Simulation summary

According to DFT (PBEsol), the Hf-Cu-Sn compound Hf5CuSn3 (P6_3/mcm) has an atomic volume of 19.9 Å3/atom.
At the r2SCAN meta-GGA level, CdSbS2Br (C2/m) (-1.5% uniaxial strain along [100]) shows an atomic volume of 25.1 Å3/atom. In the lab, unstrained CdSbS2Br (C2/m) shows a volume of 24.56 Å³/atom (293 K, diffraction).
At the MACE-MPA-0 (machine-learned potential) level, Mg2SnGeO6 (R3) (-0.8% uniaxial strain along [1-100]) shows an atomic volume of 10.9 Å3/atom.
According to DFT (PBE), ordered WGe0.5Si1.5 (Imma) (at 1.5 GPa) has an atomic volume of 14.0 Å3/atom.
At the SevenNet-0 (machine-learned potential) level, TaNbAsSb (Imm2) (at 7.5 GPa) (remark: doubtful: it relaxed to a cell whose proportions differ from the given one's by over 8%) shows an atomic volume of 18.8 Å3/atom.
At the revTPSS level, ordered In0.5Al0.5N (R3m) (+0.8% uniaxial strain along [0001]) shows an atomic volume of 13.1 Å3/atom.
At the rigid-ion Morse (force field) level, Ba2TiZrO6 (Fm-3m) shows an atomic volume of 13.7 Å3/atom.
At the SevenNet-0 (machine-learned potential) level, cadmium zinc arsenide (CdZn2As2) (P-42m) shows an atomic volume of 23.3 Å3/atom.
According to DFT (PBE), Pt5Ni3Ge2Si6 (Pm) (+2.25% uniaxial strain along [100]) has an atomic volume of 14.8 Å3/atom.
According to DFT (PBEsol), WC-type MoN (P-6m2) has an atomic volume of 9.9 Å3/atom. When MoN (P63mc) is measured, the volume is 10.01 Å³/atom (diffraction).
According to r2SCAN+rVV10, cobalt nickel silicide (CoNi2Si6) (P-3m1) (-1.5% biaxial strain in the (0001) plane) has an atomic volume of 12.4 Å3/atom.
According to GFN1-xTB (tight binding), ordered Sn0.5Ge0.5 (R-3m) has an atomic volume of 28.6 Å3/atom.
According to PET-OMat-S (machine-learned potential), the Fe-Sn compound FeSn2 (Fmmm) has an atomic volume of 19.2 Å3/atom. In experiments on FeSn2 (I4/mcm), the volume is 18.97 Å³/atom (diffraction).
According to PET-OMat-S (machine-learned potential), niobium tungsten chromium nitride (NbW3CrN5) (P3m1) (-1% biaxial strain in the (0001) plane) has an atomic volume of 10.1 Å3/atom.
At the PET-OMat-S (machine-learned potential) level, Si2As2O (Cmc2_1) shows an atomic volume of 20.9 Å3/atom.
At the Stillinger-Weber (force field) level, mercury zinc telluride (Hg2ZnTe3) (C2) (+2% biaxial strain in the (001) plane) (remark: doubtful: it relaxed to a cell whose proportions differ from the given one's by over 8%) shows an atomic volume of 29.8 Å3/atom.